Compound & Space group & Case & Theory & Remark & Result & expt. \\
\hline
NaF2H & R-3m, no. 166 & - & PBE & - & formation energy from the elements -2.25 eV per atom & formation enthalpy = -920.5 kJ/mol (298.15 K, evaluated thermochemical table) \\
AlSb & F-43m, no. 216 & -2.4% strain applied along the [110] axis & PBE+D3(BJ) & - & lowest optical phonon frequency at Γ (imaginary shown as negative) 318.8 cm^-1; average ε∞ 11.68 & unstrained AlSb (F-43m): electronic permittivity = 10.24 (300 K) \\
In6TeSe2S3 & Cm & -3.6% uniaxial strain along [100], other dimensions held & PBE+D3(BJ) & - & mean NN distance 2.594 Å; distance from sulfur to the closest atom in its first coordination shell 2.537 Å; longest S–neighbour distance in the first coordination sphere 2.560 Å & - \\
cubic BAs & - & biaxially strained by -2.4% in the (001) plane & PBE & without LO-TO splitting & maximum zone-center phonon frequency (no LO-TO splitting) 705 cm^-1 & unstrained BAs (zinc blende, F-43m): highest zone-centre phonon = 698 cm⁻¹ (single crystal, 294 K, Raman spectroscopy) \\
CaTiO3 & P4mm, no. 99 & fixed SrTiO3 cell & GW (G0W0 from PBE) & - & theoretical minimum direct band gap 4.292 eV & unstrained CaTiO3 (orthorhombic perovskite, Pnma): smallest direct gap = 3.5 eV (Gamma-Gamma, approximate) \\
ScIn2GaN4 & P3m1, no. 156 & biaxially strained by +1.2% in the (0001) plane & PBE & - & reciprocal of the direction-averaged inverse hole effective mass 0.712 m0; ΔE vs. the undeformed cell 3.053 meV atom⁻¹; average in-plane stress (σxx + σyy)/2 (tensile > 0) 2.847 GPa & - \\
K3NaTe2O6 & P-3 & -1.2% biaxial strain in the (0001) plane & MACE-MPA-0 (machine-learned potential) & - & ΔE vs. the undeformed cell 1.375 meV atom⁻¹; average in-plane stress (σxx + σyy)/2 (tensile > 0) -0.978 GPa & - \\
Ge4Si & Imma & -3% biaxial strain in the (010) plane, other dimensions held & PBE & - & ΔE vs. the undeformed cell 23.50 meV atom⁻¹; average in-plane stress (σxx + σyy)/2 (tensile > 0) -5.751 GPa & - \\
Ga2BAsSb2 & P3m1, no. 156 & - & r2SCAN+rVV10+SOC & - & theoretical VBM–CBM gap 0.00 eV & - \\
A15 Nb3Al & Pm-3n, no. 223 & - & PBE & - & a-axis lattice constant 5.194 Å; mass density 7.244 g/cm³; mean NN distance 2.674 Å & a = 5.198 Å (A15, filaments in reacted powder-metallurgy wire, probably off-stoichiometric or oxygen-containing, X-ray diffraction), density = 7.2 g/cm³ \\
HfSiO4 & F-43m, no. 216 & - & GW (G0W0 from LDA) & - & theoretical VBM–CBM gap 7.34 eV & HfSiO4 (amorphous): band gap = 6.0 eV \\
α-GaPO4 & P3121 & -1.5% biaxial strain in the (0001) plane & PBE & doubtful: the differences between the cells may be largely numerical noise or rounding & electron effective mass 0.52 m0 & - \\
Ba2BiTaO6 & R-3 & +1% uniaxial strain along [0001] & PBEsol & - & ΔE vs. the undeformed cell 0.560 meV atom⁻¹; axial stress under uniaxial loading (tensile positive) 1.263 GPa & - \\
Pb2SnTiO6 & Fm-3m, no. 225 & 3 GPa & MACE-MPA-0 (machine-learned potential) & - & B0 176 GPa & - \\
WPtTe4 & P-6m2, no. 187 & 4 GPa & rev-vdW-DF2 & - & volume 23.8 Å³/atom & - \\
ScRh3Co3P4 & Pm, no. 6 & - & PBEsol & - & theoretical VBM–CBM gap 0.00 eV & - \\
ordered InAs0.5Sb0.5 & P-4m2, no. 115 & - & vdW-DF & - & formation energy from the elements 0.06 eV per atom & - \\
KLaRu2O6 & Amm2, no. 38 & biaxially strained by +3.6% in the (001) plane & PBEsol & - & a-axis lattice constant 7.619 Å; b-axis length 3.333 Å; unit cell dimension c 9.784 Å; mass density 6.365 g/cm³; mean NN distance 2.106 Å; distance from ruthenium to the closest atom in its first coordination shell 1.891 Å & - \\
Ba2TiReO6 & Fm-3m, no. 225 & - & MACE-MPA-0 (machine-learned potential) & without LO-TO splitting & maximum zone-center phonon frequency (no LO-TO splitting) 648 cm^-1 & - \\
LiGaGe-type LiZnSb & - & - & HSE06@PBE & - & theoretical VBM–CBM gap 1.00 eV & - \\
Na2MnV3O8 & R3c, no. 161 & - & PBE+U & - & a-axis lattice constant 6.039 Å; unit cell dimension c 32.01 Å & - \\
BaPbHf2O6 & P4/mmm, no. 123 & biaxially strained by -1.6% in the (001) plane & r2SCAN & - & lattice strain perpendicular to the (001) planes 0.895 % & - \\
Sr2CoNi2F10 & C2/m, no. 12 & - & r2SCAN & - & highest spin magnetic moment among all atomic sites 2.750 μ_B & - \\
ordered GdSe0.5S0.5 & R-3m, no. 166 & - & SevenNet-l3i5 (machine-learned potential) & - & Voigt–Reuss–Hill shear modulus 31.02 GPa; Young's modulus (Voigt–Reuss–Hill average) 81.66 GPa; Poisson's ratio (Voigt–Reuss–Hill average) 0.316; longitudinal sound velocity vl (polycrystalline) 3.915 km s⁻¹; speed of sound (shear waves, polycrystal) 2.030 km s⁻¹; Debye temperature derived from elastic moduli 236.3 K & - \\
CsCl-type AuLi & - & - & rVV10 & doubtful & average Fermi velocity 9.083 10⁵ m/s & - \\
monoclinic Ag2CO3 & - & - & HSE06@PBE & - & theoretical minimum direct band gap 2.599 eV & - \\
Si & P63/mmc, no. 194 & - & r2SCAN & - & electronic density of states near the Fermi level (within about 0.2 eV) 0.377 states/eV per atom & - \\
cubic double perovskite Ba2FeMoO6 & - & - & LAK & - & net magnetization 0.40 μ_B/atom & saturation moment per atom = 0.372 μB (polycrystal, 10 K, SQUID magnetometry) \\
Sc5InN6 & Cmmm & +1.5% biaxial strain in the (100) plane & PBE & - & a-axis lattice constant 4.509 Å; b-axis length 13.88 Å; unit cell dimension c 4.619 Å; mass density 4.867 g/cm³; mean NN distance 2.242 Å; distance from indium to the closest atom in its first coordination shell 2.255 Å & - \\
Ga5AlAs6 & P3m1, no. 156 & -0.8% strain applied along the [1-100] axis & HSE06@PBE & - & theoretical minimum direct band gap 0.970 eV & - \\
MnFe3Ni4 & I4/mmm, no. 139 & - & PBE & - & volume 11.5 Å³/atom & - \\
In2Ga4ScAlSe12 & P1, no. 1 & biaxially strained by -0.75% in the (010) plane & PBEsol & - & electron effective mass 0.18 m0 & - \\